Computed values

M'-gadolinium tantalate, (001) plane strained biaxially by +1% / DFT (r2SCAN) / net magnetic moment: 1.17 μB per atom [observed: unstrained GdTaO4 (C2/c): saturation moment per atom = 1.147 μB (powder, saturating magnetisation at 2 K and 9 T)]
Ga1 Gd3 O6 in R3, #146 / DFT-PBEsol / net magnetic moment: 2.10 μB per atom